{"formula": "Sn₃GeSi₂N₈", "sg": "C2, #5", "case": "In_{Si}, 1 in 4", "xc": "DFT-PBE", "lattice constant a [Å]": 10.10, "lattice constant b [Å]": 7.192, "c [Å]": 7.104, "average distance from the dopant site to its 4 nearest neighbors [Å]": 2.116, "volumetric strain based on volume per atom [%]": 4.958}
{"formula": "(101̄0) lithium gallium disulfide surface", "sg": "P3̄m1, #164", "case": "9.2 Å film", "xc": "HSE06@PBE", "theoretical direct band gap [eV]": 2.583, "measured": "bulk LiGaS2 (Pna21): band gap 3.93 eV (300 K, optical absorption)"}
{"formula": "HfZrC₂", "sg": "R3̄m, #166", "case": "F_{C}, 1 in 14", "xc": "DFT-PBEsol", "DOS near EF (about ±0.4 eV) [states/eV per atom]": 0.198}
{"formula": "(112̄0) ZrCrCN surface", "sg": "P3m1, #156", "case": "4.5 Å film", "xc": "DFT-PBEsol", "magnetization M [μB/atom]": 0.13}